Simulation summary

LuCuAuIn (space group F-43m) was studied in GGA-PBEsol, where its bulk modulus K equals 109 GPa. SrLaSn8 (space group No. 38) was studied in GGA-PBEsol, where its average volume per atom equals 27.4 A^3/atom. Within GFN1-xTB (tight binding), a B dopant on a C site (site 2 of 3) in Si5C3Ge2 (space group No. 8) (dopant: B, 11.1%) is found to have a density of electronic states g(E) within roughly 0.4 eV on either side of the Fermi level of 0.088 states/eV per atom. the (110) HfReS2Te2 surface (space group No. 44) (10.5 Å thick film) was studied in WC, where its computed minimum direct energy gap equals 0.208 eV. Within DFT-LDA, a 2D slab of PbSb2Te4 (space group No. 166) (2 monolayers) is found to have a cleavage energy E_cl of 0.31 J/m^2. Within r²SCAN, the (10-10) PdAuSn2 surface (space group No. 164) (7.3 Å thick film) is found to have a work function of 4.24 eV. Within GGA-PBE, HfNbAlC (space group No. 164) is found to have a density of electronic states g(E) within roughly 0.4 eV on either side of the Fermi level of 0.348 states/eV per atom. A 2D slab of InGaS2 (space group No. 164) (1 monolayer) was studied in PBEsol+D3, where its average electron effective mass equals 0.21 m0. Within GGA-PBEsol, tantalum arsenide (space group No. 109) is found to have a length of lattice vector a of 3.432 angstrom, a unit cell dimension c of 11.60 angstrom, a ρ_calc of 12.44 g/cc, a mean distance to the closest neighbouring atom of 2.597 angstrom and a minimum nearest-neighbour distance of 2.597 angstrom. In experiments on it, a = 3.436, c = 11.644 Å. MoSeTe (space group No. 186) was studied in rev-vdW-DF2, where its orientationally averaged effective hole mass (harmonic average) equals 1.159 m0. Within PBE+D3(BJ), Bi4Se5S (space group No. 6) is found to have a formation energy of -0.41 eV/atom. the (110) zinc-blende gallium nitride surface (6.4 Å thick film) was studied in HSE06@PBE, where its ionization potential equals 6.67 eV. Experiment gives GaN (P63mc) an ionisation energy of 7.5 eV (p-type; sum of electron affinity and band gap). MgSn3O4 (space group No. 107) was studied in r2SCAN+D3(BJ), where its length of lattice vector a equals 5.379 angstrom and its unit cell dimension c equals 9.291 angstrom. Within r2SCAN+rVV10, WMoS2Se2 (space group No. 6) (remark: doubtful) is found to have an average electron effective mass of 0.63 m0. Within GGA-PBEsol, AlIn2Ga5As8 (space group No. 119) is found to have an average volume per atom of 24.0 A^3/atom. Within GGA-PBEsol, Ti2Pt2GeSi (space group No. 160) is found to have a bulk modulus K of 174 GPa.